DFT results

H-form phosphorus pentoxide by r²SCAN+rVV10 shifted to the HSE06 gap => n(0) 1.56, electronic contribution to the dielectric constant 2.42, 589 nm refractive index 1.57, Δn (long-wavelength limit) 0.000, birefringence Δn at 589 nm 0.000, Abbe number 78; vs expt.: refractive index 1.47 (hexagonal), size of the birefringence 0.002 (hexagonal)
tetragonal C1 Mg1 Ru1 Y2 (P4/mmm) by r2SCAN meta-GGA => Im ε_inter at ħω = 3 eV 9.7, Im ε_inter at ħω = 5 eV 5.9
BaNbO2N (P4/mmm) by r2SCAN meta-GGA => 2p-projected electron count per N site in the occupied bands 4.3, centroid of the occupied N 2p PDOS (E_VBM = 0) -1.83 eV
tetragonal Ni3 Pt4 Rh1 (I4/mmm) by r2SCAN meta-GGA => bandgap calculated with spin–orbit coupling (SOC) 0.00 eV
rhombohedral Cu2 Ir7 La3 (R-3m) by r2SCAN meta-GGA => density of electronic states at εF 0.60 per eV per atom
ScAl3 (I4/mmm) by r2SCAN meta-GGA => enthalpy of formation -0.43 eV atom⁻¹; vs expt.: ScAl3 (L12 ordered cubic, Pm-3m): formation enthalpy -174 kJ/mol (300 K)
cubic Cu6 Ge1 Mo1 S8 (F-43m) by r2SCAN meta-GGA => stiffness coefficient c11 109 GPa, stiffness coefficient c12 74.3 GPa, stiffness coefficient c44 33.8 GPa
rhombohedral H2 S2 Te1 Th2 (R-3m) by r²SCAN+rVV10 shifted to the HSE06 gap => ordinary-ray index of refraction at a wavelength of 589 nm 2.96, refractive index at 589 nm for light polarized along c 2.93